DFT results

α-cristobalite SiO2 [P41212]; r2SCAN; calculated direct band gap 6.132 eV [experiment: SiO2 (P42/mnm): optical gap 8.75 eV (single crystal, 290 K, optical absorption threshold)]
SnPtS4 [C2/m]; LDA; calculated direct band gap 1.216 eV
rutile VO2, (1 0 0) facet, slab thickness = 6.8 Å; PET-OMat-S (machine-learned potential); γ_surf 1.04 J m⁻²
ZrB2 [Cmmm]; PBE; cell volume per atom 10.3 Å^3/atom [experiment: ZrB2 (P6/mmm): volume 10.18 Å³/atom (diffraction)]
ordered Ga0.25Al0.75P0.5Sb0.5 [R3m]; PET-OMAD-S+D3(BJ) (machine-learned potential); bulk elastic modulus 66 GPa
NaBiS2 [R-3m]; HSE06@PBE; calculated band gap 2.11 eV [experiment: NaBiS2 (alloy, Fm-3m): band gap 1.4 eV (nanostructure, optical absorption)]
NaO4I [C2/c], oxygen-site fluorine, substitution level 1/16; PBEsol; energy of substitution -1.36 eV
Mg3H2Cl4 [I4/mmm], (100) surface, 3.6 Å film; revPBE+D3(BJ) (remark: doubtful: it includes the strain energy of another functional's geometry); γ_surf 0.40 J m⁻²
cubic SrTiO3 [Pm-3m], neutral titanium vacancy defect, 35-atom simulation cell, with respect to the elemental phases; AM05 (remark: doubtful: it includes the strain energy of another functional's geometry); defect formation enthalpy ΔH_f 15.41 eV
Rb2CaZnBr6 [Fm-3m]; PBE; formation enthalpy -1.63 eV per atom
SrZn2Sb2 [P-3m1], (11-20) facet, slab thickness = 9.1 Å; PBEsol (remark: doubtful: it includes the strain energy of another functional's geometry); γ_surf 0.50 J m⁻²
InSbSe3 [R3m]; rVV10; calculated direct band gap 0.575 eV [experiment: InSbSe3 (Pnma): band gap 0.92 eV (optical measurement)]